Simulation summary

1. lepidocrocite (FeHO2) (Cmcm, no. 63): DFT (PBEsol) (remark: not the ground state; doubtful: the run may have ended in a false, metastable or unconverged electronic or spin state) net magnetic moment 0.9 μB per atom
2. SbSe4V (P-6m2, no. 187), AFM, alternating (10-10) planes: PBE+D3(BJ) net magnetic moment 0.0 μB per atom
3. TiReS3Se (P3m1), -1% biaxial strain in the (0001) plane: DFT (LDA) net magnetic moment 0.0 μB per atom
4. F4MnNa2 (I4/mmm, no. 139): DFT (PBEsol) net magnetic moment 0.0 μB per atom
5. BaF6FeLi (P-31c, no. 163): DFT (r2SCAN) net magnetic moment 0.6 μB per atom
6. copper(II) hexafluorotitanate (CuTiF6) (P-1, no. 2), lattice parameters set to CuSnF6 values: DFT (PBEsol) net magnetic moment 0.1 μB per atom
7. CuZr (Pm-3m, no. 221): revPBE net magnetic moment 0.0 μB per atom
8. MgScV3O8 (Cc): DFT (r2SCAN) net magnetic moment 0.3 μB per atom
9. CCTO (CCTO): DFT (LDA) net magnetic moment 0.0 μB per atom
10. MnO2 (P42nm), +2% biaxial strain in the (001) plane: PBEsol+U net magnetic moment 0.0 μB per atom
11. KTiHf2O6 (Amm2): SCAN net magnetic moment 0.1 μB per atom
12. AlBa2Se6V (P4/mmm, no. 123): DFT (PBE) net magnetic moment 0.1 μB per atom
13. CrS8Sn2W, 2D slab, isotropic in-plane strain of +4.5%: DFT (r2SCAN) net magnetic moment 0.1 μB per atom
14. MoOS (F-43m, no. 216), shear strain of +5.4% between the [001] and [110] directions: SCAN net magnetic moment 0.7 μB per atom
15. Al9Gd4In6Zr (R-3m, no. 166): PBE+U net magnetic moment 0.0 μB per atom
16. O3-sodium chromite, under 5 GPa pressure: SCAN net magnetic moment 0.8 μB per atom
17. Cs2Fe4GeO9 (C2): PBE+U net magnetic moment 0.0 μB per atom
18. AuNdPb (P63mc, no. 186): r2SCAN+D3(BJ) net magnetic moment 1.1 μB per atom
19. CrAsS4, sheet, +2.25% biaxial strain in its plane: DFT (PBEsol) (remark: not the ground state; doubtful: the k-mesh, or the interpolation on it, may be too coarse) net magnetic moment 0.5 μB per atom
20. Ni2Pt (C2/m, no. 12): DFT (PBE) net magnetic moment 0.6 μB per atom
21. As2Fe2K (I4/mmm, no. 139): WC net magnetic moment 0.3 μB per atom
22. FeCl2 (C2/m), +0.5% uniaxial strain along [010]: rev-vdW-DF2 (remark: not the ground state) net magnetic moment 0.0 μB per atom [lab value: unstrained FeCl2 (R-3m): saturation moment per atom 1.467 μB (single crystal, in a saturating field, 4.2 K, saturation magnetisation above the metamagnetic transition)]
23. Ba2CoH6O6 (P21/c, no. 14), (010) biaxial strain, ε_∥ = +3.6%, ε_⊥ = 0: DFT (PBE) net magnetic moment 0.2 μB per atom
24. FeNi6Pt (P4/mmm, no. 123), -0.5% equibiaxial strain in (110): DFT (PBEsol) net magnetic moment 0.9 μB per atom
25. CrGe3La (P63/mmc, no. 194), -2% equibiaxial strain in (0001): revPBE net magnetic moment 0.3 μB per atom [lab value: unstrained CrGe3La (hexagonal, P63/mmc): saturation moment per atom 0.25 μB]
26. CdF6MgNi (P-31c, no. 163): PBE+U net magnetic moment 0.2 μB per atom
27. SrMn2As2 (P-3m1): DFT (PBEsol) (remark: not the ground state) net magnetic moment 1.0 μB per atom
28. FeNiPdPt (P4/mmm, no. 123), +1.2% equibiaxial strain in (001): DFT (r2SCAN) net magnetic moment 1.2 μB per atom
29. Fe9Ga2Ge (I4/mmm, no. 139): WC net magnetic moment 1.5 μB per atom
30. CLa6Mn23 (Fm-3m, no. 225): DFT (PBE) net magnetic moment 1.1 μB per atom
31. AlLi2NiO4 (C2/m, no. 12), +0.75% equibiaxial strain in (001): DFT (PBEsol) net magnetic moment 0.1 μB per atom
32. ClFeO3Sr2 (P4/nmm, no. 129): DFT (PBEsol) net magnetic moment 0.6 μB per atom